| Formula | Space group | Case | Method | Remark | Result | measured |
|---|---|---|---|---|---|---|
| In3GaTe2Se2 | Pm | sheet, 2 layers thick | r²SCAN+D3(BJ) | - | cleavage energy Ecl 0.25 J/m² | - |
| Hf4ZrC5 | I4/mmm | - | PET-OMat-S (machine-learned potential) | - | bulk modulus B0 231 GPa | - |
| tetragonal BaMoO4 | - | - | HISS | - | calculated maximum gap around the Fermi energy 6.580 eV; calculated ε(lowest unoccupied) − ε(highest occupied) 6.580 eV | band gap = 4.43 eV (Urbach fit of absorption edge) |
| ThTlTe2Cl | P-1 | Br_Cl center, on 1 of 6 sublattice sites | B3PW91 | - | calculated maximum gap around the Fermi energy 2.555 eV; calculated ε(lowest unoccupied) − ε(highest occupied) 2.555 eV | - |
| Y4RuCu2Zn | R-3m | Cd_Cu center, on 1 of 8 sublattice sites | DFT (r2SCAN) | - | energy of substitution -0.21 eV | - |
| FeCo4Ge | - | (100) film, about 15 Å thick (on the ordered crystal's own axes), with Ir for the outermost Co | hybrid DFT (HSE06) | doubtful | electron work function 4.99 eV | - |
| Rb2HgO2 | I4/mmm | F_O center, on 1 of 18 sublattice sites | DFT-PBEsol | - | net spin magnetic moment per cell 1 μB; largest local magnetic moment (spin contribution) 0.423 μB | - |
| TaNbMoP3 | Amm2 | neutral Mo_Ta center, relative to the pure elements, supercell of 30 atoms | r²SCAN+SOC | doubtful: it includes the strain energy of another functional's geometry | ΔEf 0.76 eV | - |